Calculated properties

rhombohedral CsGeCl₃ (R3m) was studied in revPBE+D3, where its E_form equals -1.5 eV per atom.
Within HSE06, corrected for spin-orbit coupling, Sr2ZnSn2OS6 (P-421m) is found to have an E_form of -1.3 eV per atom.
ErCl₃ (C2/m) was studied in r2SCAN+D3, where its E_form equals -2.7 eV per atom. Experiment gives ErCl3 (C2/m) a formation enthalpy of -998.7 kJ/mol (298 K).
orthorhombic LaScO3 (Pnma) was studied in LDA, where its E_form equals -3.9 eV per atom.
demicheleite-(Cl) (BiSCl) was studied in r2SCAN+D3, where its E_form equals -0.8 eV per atom. Measurements on BiSCl (Pnma) find a formation enthalpy of -208 kJ/mol (give or take 0.023, at 298 K, from decomposition pressures).
La3CuGeSe7 (P63) was studied in revPBE+D3, where its E_form equals -1.4 eV per atom.
Within RPBE, DyVO₄ (I4₁/amd) is found to have an E_form of -2.9 eV per atom.
Within revTPSS, CrB-type HfPt is found to have an E_form of -1.1 eV per atom. Experiment gives HfPt (Cmcm) a formation enthalpy of -226 kJ/mol (experimental value quoted from Gachon et al.).
CuCrO₂ (R-3m) was studied in BLYP, where its E_form equals -1.6 eV per atom. Experiment gives it a formation enthalpy of -670.8 kJ/mol, or -1.738 eV/atom (delafossite 3R, powder, 298 K, third-law analysis of literature emf data with measured heat capacity).
Within PBE+D3, BaLa₂In₂S₇ (Pbam) is found to have an E_form of -1.6 eV per atom.
Within r2SCAN+rVV10, SbO2 (Pna21) is found to have an E_form of -1.6 eV per atom. Experiment gives it a formation enthalpy of -214 kcal/mol for Sb2O4, or -1.55 eV/atom (orthorhombic, 298 K).
TiS3 (P21/m) was studied in optB86b-vdW, where its E_form equals -1.1 eV per atom.
B2 FeAl was studied in BLYP, where its E_form equals -0.3 eV per atom. When it is measured, the formation enthalpy is -50 kJ/mol (thermochemical measurement).
Na2Zn3(SeO3)4 (C2/c) was studied in r2SCAN+rVV10, where its E_form equals -1.3 eV per atom.
Within r2SCAN+rVV10, corrected for spin-orbit coupling, Ag2WO4 (Pnn2) is found to have an E_form of -1.4 eV per atom. Experiment gives Ag2WO4 (phase not stated) a formation enthalpy of -965.71 kJ/mol.
Cs₂CdSn₃Se₈ (P2₁2₁2₁) was studied in PBE, where its E_form equals -0.7 eV per atom.
Within r2SCAN+D4, EuAuSb (P63/mmc) is found to have an E_form of -1.0 eV per atom.
orthorhombic PtSi (Pnma) was studied in optB88-vdW, where its E_form equals -0.6 eV per atom. In experiments on it, the formation enthalpy is -120 kJ/mol (298.15 K).
Within vdW-DF-cx, PbVO3Cl (Pnma) is found to have an E_form of -2.0 eV per atom.
NbBr₅ (P-1) was studied in r2SCANh, where its E_form equals -1.1 eV per atom. Experiment gives NbBr5 (phase not stated) a formation enthalpy of -133 kcal/mol (298 K).
Hg3AsS4Cl (P63mc) was studied in r2SCANh, where its E_form equals -0.3 eV per atom.
Within r2SCAN+D3, LaIn3 (Pm-3m) is found to have an E_form of -0.6 eV per atom. Experiment gives LaIn3 (Pm-3m) a formation enthalpy of -49.94 kcal/mol (AuCu3 type, 298 K, DTA).
Within optB88-vdW, SrMn₂As₂ (P-3m1) is found to have an E_form of -0.6 eV per atom.
orthorhombic OsB₂ was studied in HSE06, where its E_form equals -0.3 eV per atom.
Within vdW-DF-cx, HgCr₂Se₄ (Fd-3m) is found to have an E_form of -0.4 eV per atom.
chalcopyrite CdSiP₂ was studied in SCAN, where its E_form equals -0.3 eV per atom. In experiments on CdSiP2 (I-42d), the formation enthalpy is -108.8 kJ/mol.
Within vdW-DF-cx, hexagonal ZnS is found to have an E_form of -0.8 eV per atom. In experiments on ZnS (sphalerite, F-43m), the formation enthalpy is -206 kJ/mol (298 K).
Rb₄Ge(P₂Se₆)₂ (Pca2₁) was studied in optB88-vdW, where its E_form equals -0.6 eV per atom.
Rh2Si (Pnma) (on the r2SCAN structure) was studied in RPA, where its E_form equals -0.7 eV per atom.
Within optB86b-vdW, cubic LuH₂ is found to have an E_form of -0.7 eV per atom. In experiments on it, the formation enthalpy is -208 kJ/mol.
2-MnP₄ (P-1) was studied in BLYP, where its E_form equals -0.2 eV per atom.
c-Zr₃N₄ (I-43d) was studied in LDA, where its E_form equals -1.9 eV per atom.